First-principles data

1. CdCuS₃Sc in Cm, monoclinic: r²SCAN E_form -1.17 eV atom⁻¹
2. IrRbSe₂ in R3̄m, rhombohedral: BLYP CBM effective mass 0.34 m₀
3. DyAu3Ga2 in P6/mmm: r²SCAN largest atomic spin magnetic moment 4.518 Bohr magnetons
4. Al₂CuHf₂Ni₃ in P4̄m2, tetragonal: GGA-PBEsol electrical resistivity at 300 K 37.6 μΩ-cm
5. Pb₃S₂Se₃Sn₂ in R3m, rhombohedral, -1% (112̄0) biaxial strain: HSE computed band-gap energy 0.22 eV
6. silver indium telluride in R3̄m, rhombohedral: GGA-PBEsol (remark: without LO-TO splitting) ω_max(Γ) 129 cm^-1 [observed: AgInTe2 (I-42d): highest zone-centre phonon = 168 cm⁻¹ (far-infrared reflectivity)]
7. K2NiF4-type barium orthostannate, uniaxial strain ε = +1% along [001]: GGA-PBEsol E(ε) − E(0) 0.760 meV per atom, σ (uniaxial, tension positive) 1.559 GPa
8. Al₂MnV in F4̄3m, cubic: SG4 (remark: without LO-TO splitting) ω_max(Γ) 423 cm^-1